crystal  space group  system  method  remark  result  lab value
paramelaconite (Cu4O3)  -  -  r²SCAN  -  magnetic moment per atom 0.00 μB/atom  -
BaSnSi3O9  P-6c2  -  r²SCAN  -  E_form -2.89 eV atom⁻¹  -
La3SiBr3  Pm-3m  -  r2SCAN+rVV10  -  E_form -1.65 eV atom⁻¹  -
Y2Ti2O5S2  I4/mmm  -  HSE  -  calculated smallest valence-to-conduction band separation at the same k-point 1.96 eV; calculated band gap with SOC 1.91 eV  band gap 1.9 eV (Ruddlesden-Popper type layered perovskite, tetragonal, powder, UV-vis diffuse reflectance spectroscopy)
alpha-ZnP2O6  C2/c  -  r²SCAN  -  E_form -2.22 eV atom⁻¹  ZnP2O6 (phase not stated): formation enthalpy -497.9 kcal/mol (single crystal, 298.15 K)
Hf4Al2CN  P-3m1  (10-10) facet  r²SCAN  -  specific surface energy 1.82 J/m^2  -
Mg2HgS3  Cc  -  HSE  -  calculated smallest valence-to-conduction band separation at the same k-point 2.83 eV; calculated band gap with SOC 2.82 eV  -
scheelite ScVO4  -  Li_V center  the study of a defect in HSE06 (with r2SCAN's lattice and size correction)  -  HSE06 donor charge transition level below the conduction band minimum 2.41 eV; HSE06 acceptor ionisation energy of the defect, measured from the top of the valence band 1.69 eV; deepest defect transition level measured from the nearer of the VBM and CBM (HSE06) 1.97 eV  -
CuHgGaTe3  Cm  temperature: 300  Boltzmann equation in r2SCAN+rVV10  -  mean relative phonon linewidth at 300 K (BTE, r2SCAN) 2.82 %; relative coherence contribution to the lattice thermal conductivity at 300 K (BTE, r2SCAN) 2.67 %  -
KSbSe2  P-1  -  r2SCAN+rVV10  -  incompressibility 21 GPa  -
LiCaGaN2  P21/c  -  a hybrid's calculation of manganese's light (HSE06 ΔSCF on r2SCAN+U's structure, scaled to measurement)  -  Eem(Mn²⁺) 1.97 eV  -
YSc3O6  P21/m  O_i center  r2SCAN, against HSE06's band edges  -  acceptor level position above Ev 2.20 eV; min(ET − EV, EC − ET) for the deepest defect level 2.07 eV  -
La6GaSi2  Immm  (101) facet  r2SCAN+rVV10  -  E_vac − EF 3.31 eV  -
GdCuO2  R-3m  -  r2SCAN+U  -  shear modulus G 32 GPa; Young's modulus E 89 GPa  -
Sc3AlO6  Ia-3  (111) facet  r²SCAN  -  VBM depth below vacuum (semi-local functional) 6.66 eV; semilocal EA 2.97 eV  -
Cu4Sn7S16  R3m  -  r2SCAN+rVV10  -  density ρ 4.73 g/cm³; energy above the convex hull of competing phases 7 meV atom⁻¹; atomisation energy per atom 3.82 eV atom⁻¹; electronic DOS g(EF) 0.07 per eV per atom  Cu4Sn7S16 (trigonal, R-3m): density 4.697 g/cm³ (single crystal, calculated from X-ray cell)
MnAuO2  C2/m  -  r2SCANh  -  calculated E_gap 1.09 eV  -
CeSiO  R-3m  -  r²SCAN  the magnetic order is undecided  magnetic moment per atom 0.00 μB/atom  -
Zr5Al2C3  R-3m  V_Al (q = 0) center  r²SCAN  -  change in total cell magnetization due to one vacancy 0.07 μ_B  -
Y3BBr3  I4132  (110) facet  r²SCAN  -  E_vac − EF 2.81 eV  -
Sc2Ti3Si4  P21/c  -  r2SCAN+rVV10  -  incompressibility 132 GPa  -
Pd6Ag5Sb  Pmmm  (113) surface  RPBE  -  RPBE E_ads(O2, molecular) -0.08 eV  -
Gd3Fe2Ni7  R-3m  -  r²SCAN  -  E_form -0.28 eV atom⁻¹  -
MgRh7  Fm-3m  (111) surface  r²SCAN  -  specific surface energy 2.09 J/m^2  -
Zr5Hg3  P4/mmm  -  r²SCAN  -  shear modulus G 34 GPa; Young's modulus E 92 GPa  -
Bi7V8ReO32  P1  -  HSEsol  -  calculated E_gap 1.84 eV  -
ScSbO4  Cmmm  -  r²SCAN  -  E_form -2.56 eV atom⁻¹  -
HgCd24Be7O32  Cm  -  HSE  -  cell volume per atom 13.6 Å3/atom  -
Bi2MgTiO6  P21/c  -  derived from HSE06, and from the study of self-trapping (r2SCAN+rVV10, with the carrier's self-interaction removed), with any spin-orbit correction  -  calculated band gap (including any spin-orbit correction) minus the self-trapped hole level depth 2.03 eV  -
Sr2Rh4SnSb3  P-4m2  -  r²SCAN  -  E_form -0.77 eV atom⁻¹  -
beta-PbTeO3  -  -  HSE06+D3  -  calculated smallest valence-to-conduction band separation at the same k-point 4.07 eV; calculated band gap with SOC 3.56 eV; density ρ 7.73 g/cm³; energy above the convex hull of competing phases -13 meV atom⁻¹  PbTeO3 (plumbotellurite): density 7.16 g/cm³ (X-ray)
ordered Mg0.5Cd0.5Te0.25Se0.75  C2  -  HSEsol  -  cell volume per atom 28.4 Å3/atom  -